Computed values

Formula & Symmetry & Case & Functional & Remark & Result & experimental value \\
\hline
rhombohedral Al4 Cs4 Si19 & #161 & - & LAK & - & average volume per atom 22.6 Å³/atom & - \\
CaMn2Ge2H & P4/mmm & (111) surface & r2SCAN & - & work function 4.17 eV & - \\
VNi6Al & P4/mmm & - & r2SCAN & - & total magnetic moment per atom 0.00 μB per atom & - \\
anti-PbO-type CoSe & - & - & r2SCAN & - & formation enthalpy -0.21 eV per atom & CoSe (P63/mmc): formation enthalpy = -14.6 kcal/mol, or -0.317 eV/atom (298 K) \\
orthorhombic As1 Ir2 O5 & #71 & - & r2SCAN+rVV10 & - & highest magnetic moment on any atom 0.18 μB; magnetisation μ_0M 0.00 T; Fermi-level spin polarization magnitude 0.00 %; FM stabilisation energy against the most favourable competing order -5 meV per magnetic atom & - \\
hexagonal Fe1 S1 & #189 & - & r2SCAN+rVV10 & - & average volume per atom 14.8 Å³/atom & Fe1 S1 (P-62c): volume = 15.11 Å³/atom (diffraction) \\
orthorhombic K1 Na1 O4 Ru1 & #33 & - & r2SCAN & - & average volume per atom 14.2 Å³/atom & - \\
rhombohedral B1 Sc9 & #166 & - & r2SCAN & - & theoretical density 2.97 g/cm3; energy relative to competing phases 124 meV per atom; E_coh per atom 4.26 eV per atom; density of states at the Fermi level 0.77 per eV per atom & - \\
CoBe2Si & Fm-3m & - & r2SCAN & - & total magnetic moment per atom 0.00 μB per atom & - \\
Be2GaAl5Si2N10 & P21 & (10-2) surface & r2SCAN & - & γ_surf 2.01 J/m^2 & - \\
CdGaAsO & P-1 & - & r2SCAN+rVV10 & - & formation enthalpy -0.94 eV per atom & - \\
rhombohedral Al5 As4 Cd6 Na1 S8 & #160 & - & HSE06 & - & calculated minimum direct energy gap 2.15 eV & - \\
rhombohedral Al1 Fe7 & #166 & - & r2SCAN & - & B_0 161 GPa & - \\
hexagonal Fe3 Pd1 Sb4 & #194 & double counting: fixed, bands: r2scan, kelvin: 600 & r2SCAN+DMFT at 600 K with a fixed double counting, paramagnetic & - & energy gap from paramagnetic DMFT 0.0 eV; maximum single-axis long-lived local moment of the paramagnetic phase from DMFT 1.15 μB; largest instantaneous local magnetic moment along one axis from DMFT 2.02 μB & - \\
monoclinic Ag1 Ge1 Sb2 & #6 & - & r2SCAN+rVV10 & - & theoretical density 7.00 g/cm3; energy relative to competing phases 62 meV per atom; E_coh per atom 3.14 eV per atom; density of states at the Fermi level 0.16 per eV per atom & - \\
cubic Mn1 N1 & #216 & - & r2SCAN & - & formation enthalpy -0.44 eV per atom & - \\
tetragonal Cr1 Mg2 Zr1 & #129 & - & r2SCAN & - & highest magnetic moment on any atom 3.14 μB; magnetisation μ_0M 0.00 T; Fermi-level spin polarization magnitude 0.00 % & - \\
AlHTe & P21/c & - & r2SCAN+rVV10 & - & average volume per atom 20.8 Å³/atom & - \\
monoclinic Cu8 Fe6 O15 Sr2 & #5 & - & r2SCAN+U & - & B_0 66 GPa & - \\
FeTe2 & Pa-3 & (100) surface & r2SCAN & - & γ_surf 0.31 J/m^2 & - \\
rhombohedral Bi3 Ir3 O14 Rh1 Zr1 & #166 & - & r2SCAN & the magnetic order is undecided & total magnetic moment per atom 0.03 μB per atom & - \\
monoclinic Ag1 C2 F12 Fe2 O4 Sn1(001) surface & #12 & - & r2SCAN+rVV10 & - & γ_surf 0.41 J/m^2 & - \\
tetragonal Be8 Co1 Fe2 Mn1 & #115 & - & r2SCAN & - & B_0 140 GPa & - \\
monoclinic As2 Ba1 O5 Zn1 & #15 & - & r2SCAN & - & theoretical density 4.64 g/cm3; E_coh per atom 4.49 eV per atom & - \\